PET-OMat-S (machine-learned potential) predicts that PtNiGeSi in P21 has a heat of formation of -0.32 eV per atom.
DFT-PBE predicts that In2GaAlSb4 in Pmm2 has a K_0 of 41 GPa.
LAK predicts that Be4HgTe5 in I-4 has a hole eff. mass (directional harmonic avg.) of 0.299 m0.
PBE0@PBE gives BaSrHfZrO6 in Pmmm a calculated band gap of 5.97 eV.
DFT-PBEsol predicts that AsO4Ta in Pmn21 has a crystallographic density D_x of 6.968 g cm⁻³, an average nearest-neighbour interatomic distance of 1.909 Å, a unit-cell parameter a of 3.113 Å, a b of 10.72 Å, a c-axis length of 4.569 Å and an average of the 5 shortest interatomic distances from the As site of 2.080 Å.
PW91 gives γ-TiH in P42/mmc (-1.5% biaxial strain in the (001) plane) a density of electronic states g(E) within roughly 0.2 eV on either side of the Fermi level of 0.588 states/eV per atom, an avg. Fermi velocity v_F of 2.469 10⁵ m/s, an energy relative to the unstrained structure of 2.534 meV atom⁻¹ and a half-trace of the in-plane stress tensor (compression negative) of -2.894 GPa.
GW (G₀W₀@PBE) predicts that GaAlCO in P63mc has a calculated E_g^dir of 1.726 eV.
DFT (LDA) predicts that Ge5Si in P-3m1 (-2% biaxial strain in the (0001) plane) has a min. optical phonon freq. at Γ (imag. as negative) of 41.49 cm^-1.
DFT-PBEsol gives NiPd2PtSi4 in Pm a cell volume per atom of 14.0 Å^3/atom.
DFT-PBEsol gives a 2D sheet of germanium monophosphide (both in-plane lattice constants changed by +1.2%) an energy relative to the unstrained structure of 2.771 meV atom⁻¹ and a mean in-plane 2D stress (positive = tensile) of 1.140 N/m.
hybrid DFT (HSE06) predicts that Mg3Zn5O8 in P3m1 (P3m1 order with 12% unlike pairs) (remark: doubtful: it includes the strain energy of another functional's geometry) has an energy relative to the P3m1 ordering with 38% unlike pairs of 3.194 meV atom⁻¹.
DFT-PBE gives CuMgO6Zn4 in P3m1 (constrained to the MgCdZn4O6 lattice) a net spin moment of 0.05 μ_B/atom.
DFT (LDA) predicts that CoNi3 in R-3m (+3% biaxial strain in the (0001) plane) has a cell volume per atom of 10.5 Å^3/atom.
DFT (r2SCAN) gives Cd3MgS3Se in R3m a heat of formation of -0.98 eV per atom.
revPBE gives a 2D sheet of AlHO2 (-1.2% in-plane uniaxial strain perpendicular to the shortest lattice vector) an E_vac − E_CBM of 1.05 eV.
DFT (LDA) gives Co5NiPd2 in P3m1 (biaxially strained by +3% in the (0001) plane) a density of electronic states g(E) within roughly 0.2 eV on either side of the Fermi level of 1.076 states/eV per atom, a spin polarisation near the Fermi level of -52.79 %, a maximum local spin moment of 1.710 μB, an energy relative to the unstrained structure of 27.47 meV atom⁻¹ and a half-trace of the in-plane stress tensor (compression negative) of 12.08 GPa.
PET-OMat-S (machine-learned potential) gives AlAsPTl in Pmm2 a K_0 of 57 GPa.
PET-OMat-S (machine-learned potential) gives C3Nb2W2 in I4/mmm a K_0 of 286 GPa.
DFT-PBEsol predicts that AlAs2B3N2 in Pmm2 (constrained to the AlB3N2P2 lattice) has a calculated E_g^dir of 0.948 eV.
DFT-PBE predicts that sodium bismuth disulfide in R-3m (biaxially strained by -1% in the (0001) plane) has a calculated E_g^dir of 1.683 eV. In the lab, NaBiS2 (alloy, Fm-3m) shows a band gap of 1.4 eV (nanostructure, optical absorption).
PET-OMAD-S (machine-learned potential) predicts that ordered Sn0.25Ge0.75 in P-4m2 (biaxially strained by +1% in the (100) plane) has a cell volume per atom of 26.0 Å^3/atom.
HSE06@PBE gives LaNbO6Pb2 in Amm2 a calculated E_g^dir of 4.304 eV.
DFT-PBEsol predicts that O9Pb3Ti2Zr in Pmm2 (biaxially strained by +2% in the (001) plane) (remark: doubtful) has a hole eff. mass (directional harmonic avg.) of 0.530 m0.
r²SCAN+rVV10 predicts that a 2D sheet of Hf2Se6Ti (uniaxial strain of +2% parallel to the shortest primitive vector) has an IP of 5.76 eV.
DFT (LDA) gives zinc-blende AlP in F-43m (-0.75% uniaxial strain along [001]) a crystallographic density D_x of 2.393 g cm⁻³, an average nearest-neighbour interatomic distance of 2.355 Å, a minimum first-shell distance around Al of 2.355 Å, a longest Al bond length in the first coordination shell of 2.355 Å and an average lateral strain of 0.259 %. Measurements on unstrained AlP (cubic, F-43m) find a density of 2.4 g/cm³ (300 K).
r²SCAN+D3(BJ) gives K2CaH2Cl2 in P4/mmm a hole eff. mass (directional harmonic avg.) of 1.747 m0.
DFT-PBEsol predicts that CoNiSi4 in R-3m (-0.5% uniaxial strain along [1-100]) has a calculated band gap of 0.00 eV.
DFT-PBE predicts that Cr20Mn3P6 in Fm-3m has a cell volume per atom of 12.0 Å^3/atom.
DFT-PBEsol predicts that NiSi4Ta3 in Pm (biaxially strained by -3% in the (001) plane) has a calculated band gap of 0.00 eV.
EAM (force field) predicts that B2 cobalt monoaluminide in Pm-3m (constrained to the CoFe lattice) has a polycrystalline longitudinal sound velocity of 7.586 km/s, a shear sound speed (polycrystalline) of 3.363 km/s and a θ_D from the mean sound velocity of 502.5 K. In the lab, unstrained CoAl (Pm-3m) shows a Debye temperature of 630 K (calorimetric, adiabatic low-temperature calorimetry).
DFT-PBEsol gives ordered Hf0.25Ti0.75O2 in P2/c (P2/c ordering, 25% unlike pairs) a heat of formation of -3.26 eV per atom.
DFT (r2SCAN) gives a 2D sheet of ordered Hf0.5Ti0.5S3 (both in-plane lattice constants changed by +2%) (remark: doubtful) an IP of 6.13 eV.